Relaxed structures from a DFT study of Pd on W's site in WO3 (P21/c)

They can include metastable forms and reference structures, such as a clean host or a free molecule. Learned potentials proposed many of the starting structures, and made any amorphous part.

A periodic cell (O120PdW39, charge -1, atomic moments summing to 0.8 μB), relaxed in r2SCAN with forces of up to 0.15 eV/Å left:
160
Lattice="5.0934 -10.3897 7.7434 -10.3788 -5.1948 -7.7494 5.4774 -10.3897 -7.7316" pbc="T T T"
Pd -3.629 -14.326 -13.601
O -3.696 -14.704 -11.651
O -1.05 -16.552 -11.577
O -6.327 -11.345 -11.552
O -2.585 -12.805 -9.963
O 0.013 -18.394 -9.903
O -2.583 -17.993 -9.941
W -3.737 -14.201 -9.945
W 1.549 -14.192 -9.948
O -5.26 -13.198 -9.946
O 0.02 -13.194 -9.918
O -2.224 -10.197 -9.452
W -1.054 -21.993 -9.388
O -2.216 -20.597 -9.436
W -1.056 -16.792 -9.413
O -4.816 -15.793 -9.407
O 0.464 -15.793 -9.444
O -2.219 -15.392 -9.434
W -6.347 -11.594 -9.421
W -1.059 -11.592 -9.417
O -4.824 -10.595 -9.426
O -7.509 -10.194 -9.427
O 1.521 -19.163 -7.779
O -3.771 -13.95 -7.826
O 1.525 -13.947 -7.801
O -3.792 -8.754 -7.808
O -1.136 -22.39 -7.678
O -1.117 -17.18 -7.701
O -6.414 -12.025 -7.717
O -1.159 -11.993 -7.71
O 4.143 -12.041 -7.705
O -6.404 -6.85 -7.718
W 1.455 -19.569 -6.068
O -2.657 -15.73 -6.059
O 5.218 -15.385 -6.055
W -3.836 -14.353 -6.109
W 1.503 -14.295 -6.074
O -5.38 -10.182 -6.073
O -0.093 -10.156 -6.053
O 5.14 -10.196 -6.135
W 1.444 -9.169 -6.075
W -3.902 -9.105 -6.084
O -7.973 -5.492 -6.12
O -5.34 -4.991 -6.067
O 2.61 -20.975 -6.034
O -0.069 -20.567 -6.045
O 2.626 -15.746 -6.037
O -0.034 -15.353 -6.03
O 2.589 -10.567 -6.032
O -2.69 -10.515 -6.021
O -2.305 -18.32 -5.568
O 0.377 -17.964 -5.563
O -2.353 -13.139 -5.57
O 2.952 -13.125 -5.577
O -4.925 -12.776 -5.594
O 0.321 -12.751 -5.589
O -4.94 -7.573 -5.602
O 0.357 -7.568 -5.562
W -6.568 -6.534 -5.567
O 3.044 -23.597 -5.528
O 0.338 -23.156 -5.498
W -1.157 -22.165 -5.522
O 2.968 -18.365 -5.542
W 4.116 -16.954 -5.524
W -1.124 -16.924 -5.535
O 5.659 -12.803 -5.544
W -6.454 -11.772 -5.54
W -1.203 -11.729 -5.535
W 4.207 -11.685 -5.544
O -7.579 -8.06 -5.532
O 2.941 -7.958 -5.544
O -2.332 -7.941 -5.547
W -1.164 -6.562 -5.526
O 1.406 -19.804 -3.913
O -3.888 -14.606 -3.921
O 1.417 -14.58 -3.908
O 6.678 -14.633 -3.896
O -3.907 -9.401 -3.913
O 1.392 -9.406 -3.913
O -3.879 -4.216 -3.924
O 4.09 -21.748 -3.814
O 4.082 -16.551 -3.812
O -1.201 -16.532 -3.82
O -6.475 -11.389 -3.822
O -1.235 -11.37 -3.811
O 4.121 -11.357 -3.813
O -1.204 -6.152 -3.813
W 1.357 -19.386 -2.205
W 6.642 -19.388 -2.193
O -0.18 -18.39 -2.202
O 5.113 -18.389 -2.168
O -2.776 -17.984 -2.199
O 2.508 -17.987 -2.19
O 7.804 -17.996 -2.178
W -3.925 -14.237 -2.209
W 1.359 -14.184 -2.201
W 6.642 -14.197 -2.193
O -0.178 -13.195 -2.176
O 5.109 -13.201 -2.166
O 2.51 -12.785 -2.182
W -3.93 -8.998 -2.208
W 1.353 -8.998 -2.205
O -0.175 -7.998 -2.173
O -2.774 -7.603 -2.195
O 2.507 -7.601 -2.191
W 1.362 -3.801 -2.206
O -0.17 -2.807 -2.181
O -2.771 -2.403 -2.217
O -5.449 -13.221 -2.115
O -2.778 -12.824 -2.148
O 5.559 -20.986 -1.666
O 8.157 -20.593 -1.679
W -1.239 -16.801 -1.671
W 4.035 -16.789 -1.654
O -5.009 -15.797 -1.658
O 0.272 -15.788 -1.675
O 5.558 -15.793 -1.656
O -2.419 -15.399 -1.663
O 2.872 -15.392 -1.689
W -1.252 -11.602 -1.664
W 4.039 -11.596 -1.663
O -5.014 -10.603 -1.679
O 0.269 -10.6 -1.687
O -2.42 -10.209 -1.696
O 2.875 -10.198 -1.703
W -1.25 -6.398 -1.664
O 0.272 -5.396 -1.672
O -2.416 -5.003 -1.694
O 6.607 -19.151 -0.043
O 1.32 -13.949 -0.05
O 6.623 -13.947 -0.048
O -3.966 -13.828 0.024
O -1.305 -12.001 0.05
O 3.966 -12 0.047
O 1.318 -8.768 -0.047
O -1.327 -6.815 0.041
O 1.335 -3.567 -0.038
O 3.959 -17.201 0.05
O 2.44 -15.741 1.688
O 7.714 -15.741 1.704
O 5.04 -15.355 1.69
W 1.245 -14.366 1.66
W 6.559 -14.346 1.667
O 2.417 -10.57 1.696
O -0.267 -10.176 1.688
O 5.028 -10.167 1.669
W 1.253 -9.169 1.665
O 2.402 -5.424 1.69
W 1.266 -3.986 1.668
O 2.799 -13.166 2.199
O 0.214 -12.757 2.177
O 5.475 -12.753 2.179
W -1.343 -11.785 2.204
W 3.936 -11.768 2.212
O 2.779 -7.992 2.197
O 0.168 -7.579 2.171
O 6.508 -14.598 3.83
O 1.209 -9.411 3.83
O 3.902 -11.342 3.92
W 3.835 -11.607 6.076

A periodic cell (O120PdW39, charge +1, atomic moments summing to 0.8 μB), relaxed in r2SCAN with forces of up to 0.10 eV/Å left:
160
Lattice="5.0934 -10.3897 7.7434 -10.3788 -5.1948 -7.7494 5.4774 -10.3897 -7.7316" pbc="T T T"
Pd -3.78 -14.228 -13.427
O -1.016 -16.516 -11.589
O -3.733 -14.806 -11.581
O -6.483 -11.26 -11.512
O 0.058 -18.394 -9.971
W 1.569 -14.208 -9.955
O -5.25 -13.169 -9.952
O -2.568 -12.816 -9.97
O -2.535 -17.996 -9.889
W -3.753 -14.176 -9.892
O 0.044 -13.198 -9.94
O 0.502 -15.794 -9.464
O -2.191 -20.614 -9.37
W -1.039 -16.778 -9.415
O -4.812 -15.782 -9.351
O -2.194 -15.392 -9.402
W -6.375 -11.566 -9.381
W -1.02 -11.614 -9.404
O -4.832 -10.594 -9.447
O -2.215 -10.228 -9.4
W -1.03 -22 -9.338
O -7.524 -10.178 -9.335
O 1.486 -19.192 -7.78
O 1.533 -13.953 -7.803
O -3.77 -13.895 -7.836
O -3.78 -8.784 -7.759
O -1.037 -17.191 -7.709
O -6.377 -11.99 -7.677
O -1.077 -12.05 -7.704
O 4.209 -12.004 -7.691
O -6.333 -6.734 -7.684
O -1.032 -22.406 -7.621
W 1.452 -19.583 -6.067
O 2.655 -15.775 -6.085
O -2.654 -15.743 -6.121
W -3.816 -14.362 -6.131
W 1.551 -14.334 -6.088
O -2.654 -10.655 -6.12
O 5.01 -10.076 -6.063
W -3.739 -9.252 -6.062
W 1.435 -9.185 -6.054
O 2.602 -20.993 -6.047
O -0.083 -20.558 -5.986
O -0.022 -15.358 -6.023
O 5.266 -15.362 -5.986
O 2.551 -10.598 -6.036
O -5.313 -10.168 -5.984
O -0.111 -10.172 -6.013
O -7.641 -7.729 -5.697
O 2.988 -18.38 -5.574
O -2.304 -18.324 -5.625
O 0.395 -17.975 -5.554
W -1.092 -16.931 -5.561
O -2.296 -13.197 -5.576
O 2.979 -13.142 -5.598
O -4.909 -12.778 -5.58
O -2.282 -7.991 -5.592
O 2.982 -23.588 -5.455
W -1.223 -22.123 -5.456
W 4.133 -16.975 -5.523
O 0.398 -12.783 -5.535
O 5.655 -12.737 -5.51
W -6.427 -11.765 -5.508
W -1.113 -11.813 -5.514
W 4.181 -11.67 -5.503
O 2.944 -7.963 -5.541
O 0.368 -7.567 -5.522
W -6.229 -6.601 -5.537
W -1.135 -6.559 -5.532
O -4.809 -7.609 -5.404
O 0.321 -23.058 -5.177
O -3.9 -14.62 -4.023
O 1.455 -19.793 -3.895
O 1.475 -14.605 -3.927
O 6.791 -14.55 -3.904
O -3.772 -9.464 -3.905
O 1.432 -9.416 -3.892
O -3.859 -4.224 -3.934
O 4.086 -21.728 -3.798
O -1.189 -16.582 -3.841
O 4.051 -16.57 -3.815
O -6.468 -11.422 -3.784
O -1.23 -11.411 -3.807
O 4.087 -11.34 -3.779
O -1.242 -6.172 -3.822
W -3.909 -14.274 -2.322
W 1.398 -19.413 -2.184
W 6.659 -19.385 -2.181
O -0.148 -18.398 -2.161
O 5.139 -18.384 -2.175
W 1.383 -14.191 -2.228
W 6.667 -14.182 -2.19
O -0.151 -13.214 -2.197
O 5.154 -13.181 -2.191
O 2.54 -12.799 -2.174
W -3.91 -9.014 -2.207
W 1.355 -9.01 -2.183
O -0.162 -8.006 -2.188
W 1.364 -3.793 -2.203
O -0.162 -2.798 -2.218
O -2.744 -2.41 -2.201
O -2.747 -17.999 -2.141
O 2.538 -18.005 -2.137
O 7.844 -18.014 -2.115
O -5.39 -13.249 -2.074
O -2.769 -12.87 -2.133
O -2.746 -7.623 -2.145
O 2.52 -7.616 -2.127
O -2.376 -15.426 -1.801
O 5.578 -20.987 -1.668
O 8.178 -20.6 -1.656
W -1.19 -16.816 -1.688
W 4.057 -16.78 -1.656
O -4.969 -15.812 -1.723
O 0.315 -15.8 -1.722
O 5.589 -15.788 -1.725
O 2.898 -15.391 -1.669
O -4.985 -10.618 -1.688
O 0.278 -10.621 -1.676
O -2.399 -10.239 -1.653
W -1.234 -6.404 -1.662
O 0.288 -5.404 -1.728
O -2.394 -5.006 -1.688
W -1.242 -11.625 -1.641
W 4.044 -11.594 -1.639
O 2.88 -10.21 -1.647
O 6.579 -19.164 -0.018
O 1.308 -13.957 -0.044
O 6.575 -13.949 -0.043
O 1.285 -8.776 -0.034
O 1.259 -3.556 -0.042
O 4.03 -17.168 0.059
O -3.735 -14.361 0.097
O -1.299 -12.051 0.067
O 3.975 -12.047 0.06
O -1.251 -6.794 0.052
O -3.261 -15.434 0.648
O 5.037 -10.181 1.633
O 2.374 -15.777 1.679
O 7.682 -15.756 1.666
O -0.356 -15.329 1.671
O 5.012 -15.337 1.739
W 1.284 -14.333 1.665
W 6.557 -14.325 1.673
O 2.432 -10.554 1.691
O -0.267 -10.186 1.717
W 1.241 -9.174 1.677
O 2.502 -5.263 1.722
W 1.268 -3.93 1.675
O 2.77 -13.168 2.168
O 0.172 -12.783 2.195
O 5.458 -12.759 2.209
W -1.37 -11.797 2.232
W 3.943 -11.743 2.197
O 2.762 -7.931 2.173
O 0.184 -7.582 2.205
O 6.57 -14.58 3.832
O 1.254 -9.401 3.842
O 3.881 -11.332 3.9
W 3.843 -11.612 6.081

A periodic cell (O48PdW15, charge +2), relaxed in HSE06 with forces of up to 0.20 eV/Å left:
64
Lattice="0 -10.3897 0 10.5708 0 0.0118 5.0934 -5.1948 7.7434" pbc="T T T"
O 3.809 -6.859 0.071
O 9.35 -6.795 0.089
O 3.975 -1.566 0.057
O 9.16 -1.586 0.054
O 0.878 -8.909 0.189
O 10.56 -9.625 0.726
O 5.018 -5.071 1.531
W 6.432 -3.982 1.612
O 2.543 -10.45 1.716
O 5.258 -10.302 1.728
W 6.612 -9.115 1.685
O 7.72 -5.31 1.68
O 10.341 -4.941 1.738
W 1.287 -3.927 1.67
O 8.056 -10.42 1.797
O 2.455 -5.328 1.839
O 5.468 -7.632 2.041
O 10.732 -2.253 1.979
Pd 11.916 -8.992 2.072
O 5.388 -2.481 2.122
W 3.882 -11.683 2.214
O 8.072 -7.879 2.188
W 3.947 -6.561 2.239
O 2.718 -2.692 2.178
W 9.208 -6.461 2.257
O 7.976 -2.851 2.307
W 9.082 -1.519 2.258
O 10.737 -7.503 2.384
O 2.842 -7.938 2.509
O 6.392 -4.329 3.728
O 6.508 -9.353 3.821
O 11.697 -4.084 3.826
O 9.244 -11.514 3.946
O 3.91 -11.389 3.922
O 11.707 -9.546 3.91
O 4.096 -6.14 3.91
O 9.077 -6.075 3.949
W 6.427 -3.896 5.391
O 7.644 -12.98 5.544
W 6.51 -9.052 5.532
O 12.978 -7.748 5.505
W 11.785 -3.843 5.541
O 4.997 -13.184 5.601
O 12.994 -12.908 5.6
W 11.721 -9.021 5.615
O 10.281 -7.919 5.595
O 7.695 -7.7 5.586
O 10.287 -13.159 5.732
O 5 -7.968 5.658
O 7.84 -10.375 5.948
O 13.13 -5.184 5.909
O 5.27 -10.535 6.024
O 10.521 -5.314 6.046
W 9.127 -11.688 6.124
W 14.418 -11.62 6.126
O 13.131 -10.345 6.093
W 14.43 -6.485 6.089
W 9.096 -6.397 6.106
O 5.253 -5.332 6.079
O 7.772 -5.107 6.115
O 10.501 -10.527 6.164
O 11.83 -14.079 7.716
O 6.497 -8.873 7.699
O 11.72 -8.729 7.669

A periodic cell (O48PdW15, charge +2, net moment 2 μB), relaxed in HSE06 with forces of up to 0.14 eV/Å left:
64
Lattice="0 -10.3897 0 10.5708 0 0.0118 5.0934 -5.1948 7.7434" pbc="T T T"
O 3.779 -6.84 0.075
O 9.36 -6.815 0.092
O 4.024 -1.569 0.071
O 9.15 -1.567 0.055
O 0.849 -8.872 0.176
O 10.53 -9.587 0.693
O 5.021 -5.049 1.53
O 2.466 -10.48 1.579
O 7.728 -5.384 1.634
W 6.514 -4.082 1.603
O 5.171 -10.252 1.719
W 6.589 -9.081 1.696
O 10.34 -4.945 1.747
W 1.25 -3.901 1.677
O 7.96 -10.468 1.8
O 2.455 -5.278 1.849
O 5.455 -7.598 2.038
O 10.722 -2.223 1.981
Pd 11.913 -9.017 2.081
O 2.726 -2.613 2.149
W 4.055 -11.783 2.238
O 8.072 -7.915 2.199
W 3.913 -6.545 2.231
O 5.466 -2.492 2.212
W 9.258 -6.53 2.269
O 8.016 -2.91 2.313
W 9.053 -1.52 2.254
O 10.746 -7.52 2.406
O 2.852 -7.955 2.487
O 6.427 -4.365 3.727
O 6.479 -9.345 3.824
O 11.697 -4.041 3.819
O 9.224 -11.5 3.936
O 3.943 -11.38 3.923
O 11.708 -9.591 3.919
O 4.067 -6.13 3.903
O 9.075 -6.096 3.945
W 6.437 -3.898 5.388
O 7.639 -12.976 5.531
W 6.498 -9.037 5.538
O 12.961 -7.74 5.494
W 11.782 -3.822 5.542
O 5 -13.196 5.583
O 12.987 -12.894 5.606
W 11.725 -9.021 5.609
O 10.28 -7.93 5.608
O 7.681 -7.687 5.597
O 10.276 -13.15 5.738
O 4.975 -7.969 5.654
O 7.841 -10.356 5.942
O 13.131 -5.166 5.899
O 5.282 -10.534 6.05
O 10.529 -5.311 6.034
W 9.12 -11.671 6.126
W 14.428 -11.615 6.135
O 13.148 -10.338 6.104
W 14.426 -6.469 6.088
W 9.103 -6.388 6.115
O 5.269 -5.349 6.075
O 7.796 -5.096 6.135
O 10.502 -10.53 6.183
O 11.817 -14.06 7.73
O 6.473 -8.85 7.708
O 11.748 -8.733 7.689

A periodic cell (O48PdW15, charge +1, net moment 1 μB), relaxed in HSE06 with forces of up to 0.14 eV/Å left:
64
Lattice="0 -10.3897 0 10.5708 0 0.0118 5.0934 -5.1948 7.7434" pbc="T T T"
O 4.223 -1.546 0.04
O 9.214 -1.499 0.039
O 9.546 -6.843 0.116
O 3.887 -6.744 0.062
O 1.598 -9.177 0.158
O 2.153 -10.145 0.731
O 7.792 -5.426 1.515
W 6.686 -4.025 1.609
W 6.46 -9.008 1.713
O 5.142 -5.029 1.71
W 1.163 -3.78 1.696
O 7.545 -10.581 1.791
O 10.221 -10.184 1.838
O 2.51 -5.128 1.787
O 4.852 -10.18 1.86
O 10.386 -5.044 1.9
O 2.63 -2.403 1.902
O 7.991 -7.966 2.011
Pd 11.743 -9.036 2.091
O 5.34 -7.598 2.121
O 8.018 -2.794 2.087
O 10.591 -2.407 2.134
W 9.089 -11.569 2.203
W 3.814 -6.418 2.212
W 4.134 -11.829 2.259
O 2.674 -7.809 2.251
W 9.238 -6.544 2.253
O 5.488 -2.522 2.309
O 10.617 -7.622 2.593
O 6.65 -4.345 3.733
O 6.506 -9.26 3.847
O 11.899 -3.938 3.84
O 9.05 -11.419 3.933
O 11.874 -9.581 3.924
O 8.918 -6.211 3.924
O 3.907 -6.107 3.927
O 3.838 -11.565 3.962
W 6.651 -4.016 5.42
O 10.207 -13.139 5.597
O 7.6 -12.896 5.624
W 6.408 -8.965 5.561
O 10.286 -8.022 5.555
O 4.927 -7.935 5.588
O 12.941 -7.668 5.564
W 11.7 -3.753 5.558
O 5.046 -13.27 5.661
W 11.954 -9.162 5.651
O 7.64 -7.652 5.75
O 12.933 -12.837 5.838
O 10.62 -5.371 5.832
O 5.315 -10.577 5.945
O 7.863 -10.25 6.032
W 9.296 -6.597 6.048
O 7.968 -5.101 6
O 13.178 -5.039 6.014
W 4.024 -11.825 6.114
W 9.076 -11.569 6.104
O 10.564 -10.565 6.077
O 13.262 -10.314 6.113
W 14.392 -6.351 6.081
O 5.348 -5.343 6.059
O 11.513 -14.096 7.726
O 6.245 -8.845 7.707
O 11.691 -8.776 7.651

A periodic cell (O48PdW15), relaxed in HSE06 with forces of up to 0.19 eV/Å left:
64
Lattice="0 -10.3897 0 10.5708 0 0.0118 5.0934 -5.1948 7.7434" pbc="T T T"
O 9.395 -6.803 0.048
O 4.116 -1.554 0.013
O 9.166 -1.53 0.037
O 3.89 -6.72 0.081
O 2.029 -9.373 0.268
O 2.218 -10.487 1.046
O 7.748 -5.379 1.613
W 6.651 -3.982 1.65
W 6.484 -9.024 1.675
O 5.095 -4.979 1.748
W 1.178 -3.833 1.663
O 7.606 -10.532 1.768
O 10.266 -10.215 1.798
O 4.95 -10.139 1.752
O 2.461 -5.209 1.794
O 10.346 -5.022 1.782
Pd 11.841 -9.112 2.026
O 2.649 -2.539 1.984
O 8.027 -7.954 2.057
O 5.404 -7.551 2.11
O 7.974 -2.747 2.132
O 10.594 -2.427 2.116
W 4.035 -11.744 2.159
W 9.147 -11.576 2.202
W 9.267 -6.57 2.209
W 3.849 -6.456 2.23
O 5.403 -2.423 2.236
O 2.766 -7.881 2.287
O 10.702 -7.57 2.321
O 6.472 -9.277 3.822
O 6.55 -4.245 3.802
O 11.794 -4.036 3.826
O 3.803 -11.41 3.866
O 9.084 -11.417 3.939
O 9.067 -6.233 3.91
O 3.926 -6.112 3.946
O 11.748 -9.525 3.963
W 6.408 -8.964 5.533
W 6.594 -4.003 5.501
W 11.691 -3.754 5.536
O 10.181 -13.155 5.607
O 10.254 -8.026 5.588
O 4.92 -7.936 5.597
O 12.92 -7.648 5.56
O 4.993 -13.247 5.664
O 7.571 -12.903 5.722
O 12.907 -12.811 5.665
W 11.9 -9.132 5.652
O 7.633 -7.656 5.661
O 5.302 -10.571 5.939
O 10.625 -5.372 5.919
O 7.955 -5.136 5.912
O 7.855 -10.257 6.005
W 9.273 -6.566 6.019
O 13.177 -5.021 6.003
W 14.54 -11.77 6.069
W 9.07 -11.576 6.117
O 10.554 -10.573 6.11
O 13.235 -10.292 6.088
W 14.368 -6.361 6.085
O 5.321 -5.343 6.121
O 11.606 -14.012 7.691
O 6.305 -8.837 7.678
O 11.679 -8.765 7.685

A periodic cell (O48PdW15, charge -1, net moment 1 μB), relaxed in HSE06 with forces of up to 0.11 eV/Å left:
64
Lattice="0 -10.3897 0 10.5708 0 0.0118 5.0934 -5.1948 7.7434" pbc="T T T"
O 4.031 -6.721 0.044
O 9.216 -6.732 0.046
O 3.962 -1.586 0.023
O 9.27 -1.57 0.032
O 1.305 -8.694 0.058
O 2.467 -10.586 1.728
O 7.729 -10.531 1.741
O 5.067 -10.209 1.729
W 6.54 -9.174 1.668
O 2.447 -5.356 1.736
O 10.339 -5.015 1.736
W 1.262 -3.989 1.666
W 6.561 -3.859 1.671
O 10.318 -10.233 1.768
O 7.724 -5.304 1.777
O 5.08 -5.003 1.781
Pd 1.282 -9.075 1.913
O 8.028 -2.717 2.093
O 5.403 -2.401 2.083
W 3.816 -11.714 2.191
W 9.296 -11.679 2.196
O 2.821 -7.92 2.159
O 8.015 -7.94 2.163
O 5.463 -7.599 2.157
O 10.66 -7.57 2.177
W 9.179 -6.553 2.225
W 3.976 -6.544 2.215
O 2.748 -2.8 2.172
O 10.715 -2.446 2.165
O 6.491 -9.376 3.848
O 9.158 -11.451 3.929
O 3.893 -11.436 3.92
O 11.802 -9.36 3.857
O 3.918 -6.202 3.942
O 9.139 -6.199 3.947
O 11.773 -4.197 3.861
O 6.506 -4.108 3.859
W 6.455 -9 5.547
O 10.212 -13.2 5.611
O 12.9 -12.825 5.589
W 11.754 -9 5.576
O 4.936 -7.994 5.604
O 10.224 -7.995 5.604
O 7.615 -7.633 5.59
O 12.906 -7.621 5.61
W 6.466 -3.829 5.56
W 11.738 -3.803 5.556
O 4.934 -13.209 5.68
O 7.615 -12.837 5.691
O 5.333 -10.585 6.031
O 10.627 -10.582 5.992
O 7.936 -10.246 6.008
O 13.222 -10.239 5.994
O 10.618 -5.388 6.046
O 7.923 -5.044 6.041
O 13.224 -5.045 6.025
W 9.139 -11.599 6.075
W 14.424 -11.61 6.082
W 9.139 -6.414 6.067
W 14.423 -6.399 6.074
O 5.351 -5.367 6.067
O 11.69 -14.015 7.696
O 6.411 -8.835 7.695
O 11.683 -8.835 7.669

A periodic cell (O48PdW15, charge -2), relaxed in HSE06 with forces of up to 0.17 eV/Å left:
64
Lattice="0 -10.3897 0 10.5708 0 0.0118 5.0934 -5.1948 7.7434" pbc="T T T"
O 4.043 -6.7 0.04
O 9.189 -6.71 0.038
O 6.587 -3.672 0.019
O 3.979 -1.602 0.033
O 9.251 -1.597 0.035
O 2.473 -10.597 1.688
O 7.732 -10.528 1.731
O 10.332 -10.261 1.702
O 5.076 -10.21 1.72
W 6.544 -9.162 1.667
O 2.452 -5.347 1.724
O 10.349 -5.021 1.728
W 1.263 -3.972 1.666
Pd 1.286 -9.089 1.81
W 6.56 -3.87 1.769
O 7.735 -5.312 1.854
O 5.078 -5.013 1.852
O 2.808 -7.925 2.081
O 10.658 -7.591 2.076
O 5.393 -2.398 2.138
W 3.821 -11.706 2.185
W 9.295 -11.67 2.184
O 8.012 -7.943 2.161
O 5.451 -7.609 2.161
W 3.954 -6.555 2.208
W 9.199 -6.56 2.212
O 2.744 -2.796 2.179
O 8.032 -2.708 2.151
O 10.713 -2.458 2.167
O 6.499 -9.38 3.846
O 11.794 -9.323 3.832
O 3.863 -11.383 3.909
O 9.199 -11.392 3.913
O 3.853 -6.252 3.937
O 9.215 -6.251 3.94
O 11.776 -4.205 3.857
O 6.504 -4.082 4
W 6.459 -8.993 5.545
O 4.882 -13.164 5.644
O 10.211 -13.201 5.609
O 12.879 -12.808 5.58
W 11.741 -9.016 5.558
O 4.926 -8.01 5.596
O 10.212 -8.024 5.632
O 7.608 -7.619 5.583
O 12.875 -7.624 5.642
W 11.741 -3.805 5.553
O 7.633 -12.761 5.655
W 6.453 -14.156 5.76
O 5.338 -10.575 6.038
O 10.645 -10.591 5.99
O 7.956 -10.209 6.017
O 13.216 -10.224 5.987
O 5.32 -5.41 6.031
O 7.976 -5.058 6.014
O 13.224 -5.032 6.029
W 9.129 -11.598 6.067
W 14.425 -11.602 6.071
W 9.15 -6.408 6.074
W 14.412 -6.41 6.073
O 10.645 -5.397 6.054
O 6.43 -14.031 7.651
O 11.693 -13.998 7.698
O 6.411 -8.814 7.696

A periodic cell (O48PdW15, charge -3, net moment 1 μB), relaxed in HSE06 with forces of up to 0.10 eV/Å left:
64
Lattice="0 -10.3897 0 10.5708 0 0.0118 5.0934 -5.1948 7.7434" pbc="T T T"
O 3.939 -6.792 0.016
O 9.284 -6.809 0.02
O 3.966 -1.574 0.017
O 9.276 -1.579 0.019
O 6.592 -3.633 0.062
O 2.483 -10.607 1.661
O 7.72 -10.547 1.732
O 10.315 -10.261 1.688
O 5.08 -10.205 1.726
W 6.556 -9.162 1.663
O 2.438 -5.358 1.715
O 10.348 -5.017 1.716
W 1.272 -3.97 1.659
Pd 1.287 -9.079 1.83
O 7.743 -5.342 1.768
O 5.056 -5.03 1.772
W 6.562 -3.878 1.848
O 8.02 -7.961 2.147
O 2.818 -7.921 2.143
O 5.461 -7.609 2.14
O 5.377 -2.394 2.138
W 3.81 -11.689 2.185
W 9.311 -11.659 2.185
O 10.653 -7.58 2.16
W 3.959 -6.557 2.201
W 9.201 -6.553 2.205
O 2.744 -2.804 2.176
O 8.048 -2.71 2.159
O 10.721 -2.459 2.159
O 6.506 -9.375 3.838
O 11.781 -4.2 3.85
O 6.511 -4.146 3.846
O 9.254 -11.353 3.916
O 3.817 -11.332 3.908
O 3.877 -6.223 3.928
O 9.175 -6.222 3.93
O 11.797 -9.465 4.031
O 4.868 -13.151 5.471
O 7.641 -12.74 5.47
W 6.462 -8.996 5.539
W 11.745 -3.804 5.548
O 10.217 -13.198 5.599
O 12.873 -12.796 5.582
O 4.932 -8.01 5.587
O 10.201 -8 5.642
O 7.603 -7.613 5.58
W 6.442 -14.101 5.686
W 11.734 -8.995 5.69
O 12.893 -7.607 5.654
O 5.353 -10.581 6.02
O 7.949 -10.208 6.012
O 5.33 -5.399 5.975
O 10.645 -5.386 6.036
O 7.974 -5.034 5.962
O 13.232 -5.016 6.018
W 9.122 -11.605 6.06
W 14.428 -11.601 6.065
O 10.616 -10.599 6.125
O 13.244 -10.233 6.119
W 9.134 -6.386 6.057
W 14.425 -6.397 6.055
O 6.424 -13.948 7.455
O 11.697 -14.01 7.687
O 6.415 -8.813 7.686

A periodic cell (O48PdW15, charge +2), relaxed in DD-RSH-CAM with forces of up to 0.20 eV/Å left:
64
Lattice="0 -10.3897 0 10.5708 0 0.0118 5.0934 -5.1948 7.7434" pbc="T T T"
O 9.333 -1.388 0.048
O 9.412 -6.7 0.124
O 4.024 -1.431 0.077
O 10.09 -9.168 0.336
O 0.673 -9.056 0.263
O 2.594 -7.885 1.519
W 6.642 -9.181 1.711
O 7.724 -5.264 1.734
W 1.293 -3.958 1.693
W 6.403 -4.028 1.698
O 8.131 -10.376 1.832
O 5.021 -5.165 1.757
O 2.646 -10.425 1.944
O 5.358 -10.403 1.889
O 2.461 -5.315 1.855
O 10.364 -4.984 1.892
O 5.294 -7.784 1.996
O 10.731 -2.284 1.961
O 7.947 -7.804 2.091
W 3.893 -6.654 2.102
O 7.963 -2.795 2.123
O 2.726 -2.706 2.085
O 5.376 -2.553 2.105
W 9.11 -1.528 2.195
W 3.865 -11.705 2.271
Pd 11.944 -9.016 2.292
W 9.208 -6.499 2.306
O 10.596 -7.624 2.474
O 6.498 -4.189 3.743
O 3.779 -6.587 3.819
O 9.258 -11.583 3.892
O 6.579 -9.224 3.853
O 11.799 -3.993 3.856
O 3.907 -11.572 3.987
O 11.845 -9.515 4.014
O 8.96 -6.137 3.98
W 6.485 -3.807 5.411
O 7.715 -12.92 5.56
W 6.628 -9.132 5.574
O 10.284 -7.847 5.63
W 11.921 -3.929 5.571
O 5.097 -13.158 5.727
O 5.013 -7.978 5.735
O 12.962 -7.725 5.719
O 10.367 -13.139 5.761
O 13.042 -12.93 5.763
W 11.664 -8.919 5.783
O 7.681 -7.661 5.752
O 5.253 -5.332 5.832
O 13.153 -5.214 5.828
O 5.292 -10.516 5.937
O 7.916 -10.338 5.86
O 10.47 -5.261 5.944
W 9.268 -11.752 6.014
O 10.557 -10.497 5.968
W 3.986 -6.557 6.045
O 13.183 -10.305 6.148
W 9.032 -6.309 6.137
W 14.406 -11.556 6.161
O 7.737 -5.021 6.214
O 11.786 -14.23 7.742
O 9.056 -11.874 7.719
O 6.44 -8.981 7.724
O 11.59 -8.858 7.7
